Simulation summary

Calculations on Ga9ScLu2 [P-3m1, No. 164] with PET-OMAD-S (machine-learned potential) yield a mean atomic volume of 17.4 Å³ per atom.
Calculations on antifluorite PbMg2 (8 GPa) with PBE yield a calculated energy band gap of 0.00 eV.
Calculations on CoMnAs [P4/nmm, No. 129] with LDA yield an enthalpy of formation of -0.22 eV per atom.
With r2SCAN+rVV10, we obtain for Zn5MgO6 [C222, No. 21] ([001] axis strained uniaxially by +1.5%) a calculated energy band gap of 1.49 eV.
With PW91, we obtain for PtCoGeSi [Pm] a density of states within about 0.2 eV of the Fermi energy of 0.242 states/eV per atom.
Calculations on AlW [Cmmm, No. 65] with PBEsol (remark: without LO-TO splitting) yield an ω_max(Γ) of 360 1/cm.
With PBE+U, we obtain for V2PdO6 [R3, No. 146] a magnetic moment of 0.07 Bohr magnetons per atom.
With r2SCAN+rVV10, we obtain for a two-dimensional structure of H2FeO2 (biaxially strained in plane by -1%) a vacuum work function of 1.34 eV.
Calculations on AlBN2 [R3, No. 146] with HSE06@PBE yield a calculated energy band gap of 3.40 eV.
With PBEsol, we obtain for a two-dimensional structure of ZrSeTe (+2% in-plane uniaxial strain perpendicular to the shortest lattice vector) a density of states within about 0.2 eV of the Fermi energy of 0.246 states/eV per atom, an E_strained − E_unstrained of 1.696 meV/atom and a uniaxial membrane stress (negative in compression) of 0.922 N/m.
Calculations on FeNi [P-6m2, No. 187] (under +3% shear between [1-100] and [0001]) with PBE yield a calculated energy band gap of 0.00 eV.
Calculations on CdCaAsI [Pmm2, No. 25] (keeping the CaZnAsI lattice) with PBEsol yield a calculated direct band gap of 1.044 eV.
Calculations on NbHf [Cmmm, No. 65] with PBE yield a density of 11.30 g cm⁻³, an average distance from each atom to its closest neighbor of 2.948 Å, a unit cell dimension a of 3.407 Å, a lattice parameter b of 4.865 Å, a unit cell dimension c of 4.813 Å and a minimum pair distance r_min around Nb sites of 2.948 Å.
With PBE, we obtain for a two-dimensional structure of CrI3 a VBM depth below vacuum of 5.79 eV.
Calculations on Hg3Ca2Si [R-3m, No. 166] with SevenNet-0 (machine-learned potential) yield a G_VRH of 9.30 GPa, an E_Hill of 26.02 GPa, a C11 of 55.55 GPa, a C12 of 39.07 GPa, a C13 of 34.51 GPa and a C33 of 60.45 GPa.
With r2SCAN, we obtain for Pd6GeSi2 [P-62m, No. 189] (+1% equibiaxial strain in (0001)) a mean atomic volume of 14.5 Å³ per atom.
Calculations on VTaO5 [Cmcm, No. 63] with PBEsol yield a mean atomic volume of 15.9 Å³ per atom. When VTaO5 (Pnma) is measured, the volume is 16.19 Å³/atom (diffraction).
Calculations on SnPb2S2Se [P3m1, No. 156] with LAK (remark: doubtful: it includes the strain energy of another functional's geometry) yield an enthalpy of formation of -0.62 eV per atom.
Calculations on ZnScInO4 [R3m, No. 160] ([1-100] axis strained uniaxially by -1.5%) with PBEsol yield a mean atomic volume of 12.6 Å³ per atom.
Calculations on ordered Hf0.5Zr0.5MoN2 [Pmm2, No. 25] with rSCAN (remark: doubtful: it includes the strain energy of another functional's geometry) yield an enthalpy of formation of -1.16 eV per atom.
With PBEsol, we obtain for Al5P4As [I-4] (-3% biaxial strain in the (001) plane) a lowest optical phonon frequency at Γ (imaginary shown as negative) of 131.9 1/cm, a ⟨ε_∞⟩ of 8.585 and a polarization-averaged long-wavelength refractive index of 2.930.
With MACE-MPA-0+D3(BJ) (machine-learned potential), we obtain for ordered Hf0.25Zr0.75O2 [P1, No. 1] (-3% equibiaxial strain in (001)) a mean atomic volume of 11.6 Å³ per atom.
Calculations on HgCuAgI4 [P222, No. 16] with PBE yield a longest Ag bond length in the first coordination shell of 2.860 Å.
With vdW-DF-cx, we obtain for cubic PbCsCl3 a calculated energy band gap of 2.03 eV.
With RPBE, we obtain for ordered TlCl0.25Br0.75 [Cmmm, No. 65] (remark: doubtful: it includes the strain energy of another functional's geometry) an enthalpy of formation of -0.90 eV per atom.
Calculations on NiPtGe2 [P2_1/c, No. 14] ([001] axis strained uniaxially by -3.6%) with r2SCAN yield a mean atomic volume of 14.7 Å³ per atom.
With revPBE, we obtain for Y2PdInSn4 [P4/mmm] a density of states within about 0.2 eV of the Fermi energy of 0.478 states/eV per atom.
With CHGNet 0.3.0 (machine-learned potential), we obtain for MoCrO6 [P4/mmm, No. 123] a G_VRH of 73.37 GPa, an E_Hill of 189.5 GPa, a C11 of 252.1 GPa, a C12 of 181.6 GPa, a C13 of 28.10 GPa and a C33 of 383.2 GPa.
Calculations on NbZn2 [Fd-3m] with MACE-MPA-0 (machine-learned potential) yield an enthalpy of formation of -0.17 eV per atom.
Calculations on ordered Rb0.5K0.5AsF6 [P-1, No. 2] (+1.6% equibiaxial strain in (001)) with PBEsol yield a calculated energy band gap of 5.33 eV.
With GFN1-xTB (tight binding), we obtain for Si5C3 [Pm] a density of states within about 0.2 eV of the Fermi energy of 0.120 states/eV per atom.
Calculations on ordered Ga0.25Al0.75N [P-43m, No. 215] (under +5.4% shear between [001] and [110]) with PBEsol yield a calculated direct band gap of 3.005 eV. Experiment gives Ga0.25Al0.75N (alloy, wurtzite, P63mc) a band gap of 5.25 eV (film, 300 K, deep-UV photoluminescence).